We ran SevenNet-l3i5 (machine-learned potential) on Sn4GeC3 (P-43m, No. 215) and found that its average volume per atom is 19.0 Å³ per atom.
In experiments on Y2O3 (cubic, Ia-3), the mean surface energy is 1.66 J/m² (surface enthalpy). When the (11-20) surface of A-type Y2O3 (P-3m1, No. 164) (d_slab = 7.3 Å) is calculated with GGA-PBE (remark: doubtful: it includes the strain energy of another functional's geometry), the E_surf is 1.34 J m⁻².
We ran r²SCAN on a neutral titanium monovacancy (site 1 of 2) in Ti4MoN5 (C2/m, No. 12) (30-atom supercell) and found that its average outward relaxation of the first-neighbor shell around the defect is 0.076 Å and its maximum host-atom displacement is 0.217 Å.
We ran GGA-PBE on the (010) surface of AgCuSnSe3 (Cm, No. 8) (d_slab = 8.3 Å) and found that its conduction band minimum below the vacuum level is 5.02 eV.
When the (11-20) surface of RuWN2 (P3m1, No. 156) (d_slab = 5.6 Å) is calculated with GGA-PBE, the mean density of states in a window of roughly ±0.2 eV centred on E_F is 0.653 states/eV per atom.
When Ni2ZnGe (Fm-3m, No. 225) is calculated with LDA, the mean density of states in a window of roughly ±0.4 eV centred on E_F is 0.519 states/eV per atom.
We ran GGA-PBE on an antimony-on-tin substitution in ZnSnN2 (R3m, No. 160) (1 out of 7) and found that its cell length a is 3.442 Å, its length of lattice vector c is 16.59 Å, its mean dopant-site bond length (CN = 4) is 2.075 Å and its volume change per atom is 0.763 %.
When the (11-20) surface of Al2O3 (R-3, No. 148) (d_slab = 7.2 Å) is calculated with GGA-PBEsol, the ⟨d_NN⟩ is 1.808 Å, the film thickness (nucleus to nucleus) is 6.674 Å and the smallest interatomic separation is 1.717 Å.
We ran vdW-DF-C09 on ordered W0.5Mo0.5Te2 (P-6m2, No. 187) and found that its calculated max. energy gap near E_F is 0.752 eV and its calculated E_gap (HOMO-LUMO) is 0.752 eV.
In the lab, bulk InSe (P63/mmc) shows a band gap of 1.34 eV (12 K, photoluminescence). We ran HSEsol on a 2D slab of beta-InSe (P6_3/mmc, No. 194) (1L) and found that its calculated energy gap is 2.43 eV.
When neutral sulfur on the tungsten site in WMo3S7Se (P3m1, No. 156) (relative to the pure elements, supercell of 48 atoms) is calculated with r2SCAN+D3(BJ)-ATM (remark: doubtful: it includes the strain energy of another functional's geometry), the formation energy E_f is 6.16 eV.
When Si3C (R3m, No. 160) is calculated with LDA, the mean density of states in a window of roughly ±0.2 eV centred on E_F is 0.222 states/eV per atom and the average electron speed at the Fermi level is 7.999 10⁵ m/s.
When a neutral H interstitial in YTiGe (P4/nmm) (24-atom cell, from the pure elements) is calculated with GGA-PBEsol, the formation energy E_f is -0.91 eV.
We ran WC on In3As2Sb (Pm) and found that its calculated E_gap (HOMO-LUMO) is 0.000 eV.
When a 2D slab of GeSb2Se2Te2 is calculated with HSE06@PBE (remark: doubtful), the ionisation energy is 6.09 eV.
When Cs2SBr3I3 (R3m) is calculated with GGA-PBEsol, the average volume per atom is 36.4 Å³ per atom.
We ran WC on the (101) surface of MnFe (P4/mmm) (7.9 Å film) (remark: doubtful: it includes the strain energy of another functional's geometry) and found that its E_surf is 2.90 J m⁻².
When LiNbO3 (R3c) is measured, the optical gap is 3.9 eV (single crystal, 298 K, approximate, absorption edge near 320 nm, undoped, unreduced). When the (10-11) surface of ilmenite-type LiNbO3 (d_slab = 17.3 Å) is calculated with GGA-PBE, the calculated energy gap is 3.70 eV.
We ran GGA-PBE on the (100) surface of HfZrTi2O8 (I-4m2, No. 119) (d_slab = 10.2 Å) and found that its ⟨d_NN⟩ is 1.866 Å, its film thickness (nucleus to nucleus) is 9.186 Å and its smallest interatomic separation is 1.786 Å.
When MgCuO2 (P2_1/m, No. 11) is calculated with GGA-PBEsol, the ΔE_f is -1.64 eV atom⁻¹.
When ordered Sn0.5Si0.125Ge0.375 (Cm, No. 8) is calculated with GGA-PBE, the ΔE_f is 0.09 eV atom⁻¹.
When the (10-10) surface of Na2LiSn (P63/mmc) (13.0 Å film) is calculated with GGA-PBE, the work function φ is 2.95 eV.
When TiAg3 (Imm2, No. 44) is calculated with EAM (force field), the VRH shear modulus G is 33.03 GPa, the Young's modulus (Voigt–Reuss–Hill average) is 90.05 GPa, the frequency of the highest optical mode at Γ in the computed cell is 230.5 cm⁻¹, the Poisson's ratio (Hill) is 0.363, the polycrystalline longitudinal elastic wave velocity v_l is 4.163 km s⁻¹ and the isotropic aggregate V_S is 1.929 km s⁻¹.
We ran GGA-PBEsol on VW2N3 (P-6m2, No. 187) and found that its cell length a is 2.817 Å and its length of lattice vector c is 8.333 Å.